DFT results

Q: What does r²SCAN50+SOC give for BeCu₂SnTe₄ (I4̄)?
A: The calculated smallest direct gap is 3.246 eV.

Q: What does DFT (LDA) give for Sc₂CaSnO₆ (R3)?
A: The calculated smallest direct gap is 3.507 eV.

Q: What does DD-RSH-CAM give for Zn₂SSe (R3m) (under biaxial strain of +1% in the (0001) plane)?
A: The calculated smallest direct gap is 3.050 eV.

Task: estimate the GLLB-SC result for Pb₃CdSSe₃ (Imm2) (under biaxial strain of -0.5% in the (001) plane).
Answer: calculated smallest direct gap 1.823 eV

Q: What does DFT-r2SCAN give for Li2Be2PSb (P4mm)?
A: The calculated smallest direct gap is 1.254 eV.

Task: estimate the DFT-HSE06 result for BaSrHf₂O₆ (Imm2).
Answer: calculated smallest direct gap 5.555 eV

Q: What does DFT-HSE06 give for H₄SnNCl₃ (R3)?
A: The calculated smallest direct gap is 3.741 eV.

Q: What does GW (G₀W₀@r²SCAN) give for LiCa₂PSe (P4/mmm) (under biaxial strain of -4.5% in the (001) plane)?
A: The calculated smallest direct gap is 2.623 eV.

Q: What does DFT-HSE06 give for LiGeNO (Pmmn)?
A: The calculated smallest direct gap is 3.385 eV.

Task: estimate the TPSS result for Al6BAs7 (R3m).
Answer: calculated smallest direct gap 0.478 eV

Q: What does r²SCAN+rVV10 give for AuC2N3 (Cmcm) (+2.4% biaxial strain in the (001) plane, other dimensions held)?
A: The calculated smallest direct gap is 2.654 eV.

Task: estimate the DFT-r2SCAN result for In2BP3 (I-4m2).
Answer: calculated smallest direct gap 0.570 eV

Task: estimate the rev-vdW-DF2 result for Ga₃AlN₄ (R3m) (-0.8% axial strain in the [112̄0] direction).
Answer: calculated smallest direct gap 2.072 eV
Measurements on Ga3AlN4 (alloy, P63mc) find a band gap of 3.95 eV (film, 106 nm, 300 K, spectroscopic ellipsometry).

Q: What does DFT-HSE06 give for TaFe₂In (Fm3̄m)?
A: The calculated smallest direct gap is 1.547 eV, the shear modulus (Hill average) is 147.6 GPa, the Young's modulus (Hill average) is 362.6 GPa, the elastic constant C11 is 399.4 GPa, the elastic constant C12 is 134.3 GPa and the elastic constant C44 is 158.5 GPa.

Q: What does evGW@r²SCAN give for K₂AgCuTe₂ (P6̄m2)?
A: The calculated smallest direct gap is 1.548 eV.

Q: What does DFT-HSE06 give for InGaP₂ (P3m1) (-1.5% axial strain in the [11̄00] direction)?
A: The calculated smallest direct gap is 1.465 eV.
When unstrained Ga0.5In0.5P (alloy, F-43m) is measured, the band gap is 1.85 eV (direct).

Q: What does DFT-HSE06 give for PbScO2F (P21/m)?
A: The calculated smallest direct gap is 4.175 eV, the hole mass (harmonic mean over directions) is 1.789 m_e, the shear modulus (Hill average) is 24.54 GPa, the Young's modulus (Hill average) is 60.41 GPa, the Poisson's ratio (Hill average) is 0.231 and the longitudinal speed of sound in a polycrystal is 3.349 km/s.

Task: estimate the DD-r²SCANH result for GaAlN2 (R-3m) (+3% shear strain between [0001] and [1-100]).
Answer: calculated smallest direct gap 4.476 eV

Q: What does DSH give for MgZn₃SeTe₃ (R3m)?
A: The calculated smallest direct gap is 2.791 eV.

Task: estimate the TASK result for Na2OsZnC6N6 (Fm-3m).
Answer: calculated smallest direct gap 5.435 eV

Task: estimate the DFT-HSE06 result for Cd2Zn3S5 (I-4m2).
Answer: calculated smallest direct gap 2.668 eV

Q: What does GLLB-SC give for Sr₂ZnPbS₄ (P2/m)?
A: The calculated smallest direct gap is 3.306 eV.

Task: estimate the SOGGA11-X result for Be₄Se₃O (P4̄3m) (-2% axial strain in the [110] direction).
Answer: calculated smallest direct gap 4.361 eV

Q: What does DFT (LDA) give for Cu₂CdTiS₄ (I4̄2m) (-1.5% axial strain in the [100] direction)?
A: The calculated smallest direct gap is 0.790 eV.